Computed values

InSn3 [Fm-3m]
functional: PBE+D3
remark: doubtful
density of states within about 0.4 eV of the Fermi energy: 0.570 states/eV per atom

Ti8C5 [R-3m]
functional: r2SCAN meta-GGA
density of states within about 0.4 eV of the Fermi energy: 0.458 states/eV per atom

Mo18B11P [Amm2]
functional: LAK
density of states within about 0.4 eV of the Fermi energy: 0.503 states/eV per atom

θ-CuGa2
functional: DFT (PBEsol)
density of states within about 0.4 eV of the Fermi energy: 0.263 states/eV per atom

TaTi3Si4 [Pmmm], Zr dopant on a Ti site (site 2 of 3), doped with 16.7% zirconium
functional: WC+SOC
density of states within about 0.4 eV of the Fermi energy: 0.582 states/eV per atom

NbP [P-6m2], +1.5% biaxial strain in the (0001) plane
functional: DFT (PBEsol)
density of states within about 0.4 eV of the Fermi energy: 0.334 states/eV per atom

Hf2TiSe4Te2 [P3m1], Br dopant on a Te site (next to 3 Hf), doped with 25% bromine
functional: r2SCAN+D3(BJ)
remark: doubtful
density of states within about 0.4 eV of the Fermi energy: 0.264 states/eV per atom

CoNiSi4 [R-3m], neutral Co interstitial, 24-atom supercell
functional: DFT-LDA
density of states within about 0.4 eV of the Fermi energy: 0.221 states/eV per atom

MnPdNi6 [P4/mmm]
functional: WC
density of states within about 0.4 eV of the Fermi energy: 1.481 states/eV per atom
spin polarisation in the vicinity of the Fermi level: -17.14 %
largest local spin magnetic moment μ_spin: 2.888 Bohr magnetons

ordered Mo0.25W0.75Te2 [Pm]
functional: MS2
density of states within about 0.4 eV of the Fermi energy: 0.295 states/eV per atom

ordered Sn0.25Ge1.75C [P3m1], P dopant on a C site (site 3 of 4), doped with 8.33% phosphorus
functional: DFT (PBE)
density of states within about 0.4 eV of the Fermi energy: 0.152 states/eV per atom

Mg5In [P-62m]
functional: DFT (PBEsol)
density of states within about 0.4 eV of the Fermi energy: 0.373 states/eV per atom

Hf2SSe2Te [P3m1]
functional: revPBE+SOC
remark: doubtful
density of states within about 0.4 eV of the Fermi energy: 0.186 states/eV per atom

TiH [Fm-3m], W dopant on a Ti site, on 1 of 16 sublattice sites
functional: WC
density of states within about 0.4 eV of the Fermi energy: 0.829 states/eV per atom

In2GaTe3 [P-3m1]
functional: MS2
density of states within about 0.4 eV of the Fermi energy: 0.389 states/eV per atom

CeIr2Si2 [P4/nmm], neutral Si vacancy (4-fold site), 30-atom cell
functional: DFT-LDA
density of states within about 0.4 eV of the Fermi energy: 1.230 states/eV per atom
largest local spin magnetic moment μ_spin: 0.000 Bohr magnetons

Ti5Nb [P6/mmm]
functional: DFT (PBE)
density of states within about 0.4 eV of the Fermi energy: 1.338 states/eV per atom

HfWO4 [Pc], F dopant on an O site (site 4 of 4), on 1 of 16 sublattice sites
functional: DFT (PBE)
density of states within about 0.4 eV of the Fermi energy: 0.365 states/eV per atom

TaSSe [P63mc]
functional: rev-vdW-DF2
remark: doubtful
density of states within about 0.4 eV of the Fermi energy: 0.629 states/eV per atom

Si3C2 [Cm]
functional: DFT (PBEsol)
density of states within about 0.4 eV of the Fermi energy: 0.162 states/eV per atom

Al [Fm-3m], neutral Al vacancy, 27-atom supercell
functional: DFT-LDA
remark: doubtful
density of states within about 0.4 eV of the Fermi energy: 0.369 states/eV per atom

Al3NPSb [Cm], neutral P-site vacancy, 36-atom supercell
functional: r2SCAN meta-GGA
density of states within about 0.4 eV of the Fermi energy: 0.148 states/eV per atom

Si4GeC3 [P-43m], neutral Si-site vacancy, 32-atom supercell
functional: DFT-LDA
remark: doubtful
density of states within about 0.4 eV of the Fermi energy: 0.160 states/eV per atom

TaMoN2 [P-3m1], neutral Mo vacancy, 36-atom cell
functional: LAK
density of states within about 0.4 eV of the Fermi energy: 0.306 states/eV per atom

MoNbS4 [P-6m2]
functional: PBE+D3(BJ)
density of states within about 0.4 eV of the Fermi energy: 0.364 states/eV per atom

ordered Hf0.25Zr0.75C [Pm-3m], Ti dopant on a Zr site, on 1 of 12 sublattice sites
functional: r2SCAN meta-GGA
density of states within about 0.4 eV of the Fermi energy: 0.133 states/eV per atom

SrRuO3 [Imma], K substituting for Sr, 1 in 6
functional: DFT (PBEsol)
density of states within about 0.4 eV of the Fermi energy: 0.554 states/eV per atom
spin polarisation in the vicinity of the Fermi level: -4.53 %
cell spin magnetic moment: 10.37 Bohr magnetons
largest local spin magnetic moment μ_spin: 0.926 Bohr magnetons

Ta7NbC2N2 [Pm]
functional: DFT-LDA
density of states within about 0.4 eV of the Fermi energy: 0.371 states/eV per atom

bcc Ba
functional: revPBE
density of states within about 0.4 eV of the Fermi energy: 0.993 states/eV per atom
Voigt–Reuss–Hill shear modulus: 15.92 GPa
E_VRH: 37.91 GPa
elastic stiffness coefficient c11: 38.48 GPa
elastic stiffness coefficient c12: 11.41 GPa
elastic stiffness coefficient c44: 17.74 GPa
experiment: shear modulus 4.9 GPa (bcc), Young's modulus 12.7 GPa (293 K, low reliability), C11 12.6 GPa (single crystal), C12 8 GPa (single crystal), C44 9.5 GPa (300 K, inelastic neutron scattering)

HfTaS2Se2 [Pm], neutral S-site vacancy (next to 1 Hf and 2 Ta), 24-atom supercell
functional: PBE+D3(BJ)
density of states within about 0.4 eV of the Fermi energy: 0.337 states/eV per atom

tetragonal WSi2, Nb dopant on a W site, doped at 1 in 9, biaxially strained by -2.4% in the (001) plane
functional: DFT (PBE)
density of states within about 0.4 eV of the Fermi energy: 0.183 states/eV per atom

ordered Ta0.5Nb0.5Al3 [P4/mmm]
functional: revTPSS
density of states within about 0.4 eV of the Fermi energy: 0.161 states/eV per atom